Simulation summary

We ran r2SCAN+rVV10 on BiAgK2 [Cmcm, no. 63] and found that its volume is 34.7 Å³ per atom. In experiments on BiAgK2 (C2221), the volume is 35.01 Å³/atom (diffraction).